Simulation summary

Crystal, Space group, Case, experiment, Method, Remark, Result
monoclinic Pt₂CoNiAl₆, "Pm, monoclinic", ε_biax = +3% in the (001) plane, -, r2SCAN, -, longest distance from Pt to its first shell of neighbours 2.979 Å; strain normal to the (001) plane -2.115 %
tetragonal BaAgPS₄, "I-4, tetragonal", -, -, SevenNet-0 (machine-learned potential), -, energy of formation -0.82 eV/atom
rhombohedral Ge₃Sc₂Se₃Te₃, "R3m, rhombohedral", at a pressure of 1 GPa, -, r2SCAN+rVV10, -, volume 25.6 Å³/atom
tetragonal BaScGeF, "P4/nmm, tetragonal", -, -, r2SCAN, doubtful, hole mass (harmonic mean over directions) 1.125 m_e
monoclinic ordered Mg₀.₅Hg₀.₅Se₀.₇₅S₀.₂₅, "Pm, monoclinic", -, -, PBEsol, -, energy of formation -0.70 eV/atom
NiAg2Cu2Ir2, P1, Cm order with 82% unlike pairs, -, r2SCAN+rVV10, -, calculated band gap 0.00 eV
tetragonal VW₄Ge₃, "I4/mcm, tetragonal", ε_biax = -0.75% in the (001) plane, -, r2SCAN, -, lattice constant a 9.752 Å; lattice constant c 4.920 Å; density 14.26 g/cm³; mean distance to the nearest neighbour 2.540 Å; shortest distance from V to its first shell of neighbours 2.460 Å; longest distance from V to its first shell of neighbours 2.561 Å
cubic ZrPd₇, "Fm-3m, cubic", at a pressure of 3 GPa, -, PBEsol, -, density of states within about 0.2 eV of the Fermi level 0.825 states/eV per atom; shear modulus (Hill average) 72.80 GPa; Young's modulus (Hill average) 196.1 GPa; elastic constant C11 266.0 GPa; elastic constant C12 187.3 GPa; elastic constant C44 109.8 GPa
triclinic C₆H₁₈N₈O₆Se₂, "P-1, triclinic", -, -, DD-PBE0, -, calculated band gap 5.26 eV
Ti2Cu3Ag3, Pmm2, +1.2% biaxial strain in the (001) plane, -, LDA, -, density of states within about 0.2 eV of the Fermi level 0.732 states/eV per atom
orthorhombic Fe₇Ni, "Cmmm, orthorhombic", -, -, PBEsol, -, lattice constant a 2.805 Å; lattice constant b 3.928 Å; lattice constant c 15.72 Å; density 8.620 g/cm³; mean distance to the nearest neighbour 2.410 Å; shortest distance from Ni to its first shell of neighbours 2.408 Å
Sc8Si, I4/mmm, on the lattice of Hf8Si, -, MACE-MPA-0 (machine-learned potential), -, shear modulus (Hill average) 34.79 GPa; Young's modulus (Hill average) 90.42 GPa; elastic constant C11 108.0 GPa; elastic constant C12 36.86 GPa; elastic constant C13 73.12 GPa; elastic constant C33 120.2 GPa
tetragonal CuCd₂GaS₄, "I-42m, tetragonal", -, -, PBEsol0, -, calculated smallest direct gap 2.477 eV
orthorhombic Nb₂CoTa₅, "Imm2, orthorhombic", -, -, BEEF-vdW, -, density of states within about 0.2 eV of the Fermi level 0.998 states/eV per atom
rhombohedral CdTe, "R-3m, rhombohedral", -, CdTe (F-43m): volume 34.01 Å³/atom (diffraction), HSE06+D3(BJ), -, volume 30.6 Å³/atom
cubic NaAg₃HfTe₄, "P-43m, cubic", [001] axis strained uniaxially by +2.4%, -, SevenNet-0 (machine-learned potential), -, volume 33.4 Å³/atom
triclinic In₄ZrTe₄, "P-1, triclinic", [001] axis strained uniaxially by +2%, -, PBEsol, -, mean transverse strain -0.451 %
orthorhombic ordered In₀.₈Ga₀.₂As₀.₂Sb₀.₈, "Imm2, orthorhombic", "(001) in-plane biaxial strain of +1.6%, no out-of-plane cell relaxation", -, r2SCAN, -, mean distance to the nearest neighbour 2.772 Å; shortest distance from As to its first shell of neighbours 2.721 Å; longest distance from As to its first shell of neighbours 2.722 Å
monoclinic Ag₂GeS₃, "Cc, monoclinic", -, Ag2GeS3 (Cmc21): volume 22.06 Å³/atom (diffraction), PBEsol, -, volume 21.6 Å³/atom
tetragonal YRh₂B₂C, "I4/mmm, tetragonal", -, -, HSE12, without LO-TO splitting, top optical phonon 1291 cm-1
Na2CdGeSe3Te, Cm, -, -, evGW0@PBEsol, -, calculated smallest direct gap 1.959 eV
rhombohedral ordered InMo₀.₅W₀.₅N₃, "R3, rhombohedral", -, -, optB88-vdW, doubtful: it includes the strain energy of another functional's geometry, energy of formation -0.36 eV/atom
TbMnSb2, P4/nmm, -1.2% biaxial strain in the (001) plane, -, PBEsol, -, lattice constant a 4.196 Å; lattice constant c 10.01 Å; density 8.617 g/cm³; mean distance to the nearest neighbour 2.850 Å; shortest distance from Mn to its first shell of neighbours 2.654 Å; longest distance from Mn to its first shell of neighbours 3.344 Å
rhombohedral AuInO₂, "R-3m, rhombohedral", -, -, MACE-MPA-0 (machine-learned potential), -, volume 15.6 Å³/atom
Ti2Ta2Se7Te, Pm, -3% biaxial strain in the (001) plane, -, LDA, -, density of states within about 0.4 eV of the Fermi level 0.460 states/eV per atom
Sb₂Te₃, -, sheet, -, PBE0@PBE, -, calculated band gap 1.66 eV
trigonal Cr₂PdSe₆, "P-31m, trigonal", at a pressure of 2 GPa, -, LDA, -, calculated band gap 0.00 eV
orthorhombic TiCo, "Pnma, orthorhombic", -, -, PBEsol+DMFT, -, largest lasting moment of a d shell in the paramagnet 0.112 μB; largest instantaneous moment of a d shell 1.625 μB; mass enhancement of the quasiparticles 1.228
orthorhombic MgLa₃O, "Pmmm, orthorhombic", -, -, MS0, -, energy of formation -1.19 eV/atom
tetragonal V₇Cu, "I4/mmm, tetragonal", -, -, PET-OMat-S (machine-learned potential), -, lowest optical phonon at the zone centre (negative if imaginary) 138.4 cm⁻¹
CV2, P-3m1, +2% biaxial strain in the (11-20) plane, -, PBEsol+DMFT, -, largest lasting moment of a d shell in the paramagnet 0.109 μB; largest instantaneous moment of a d shell 1.778 μB; mass enhancement of the quasiparticles 1.222
Mn3Ni5, Cmmm, -, -, PET-OMat-S (machine-learned potential), -, energy of formation -0.08 eV/atom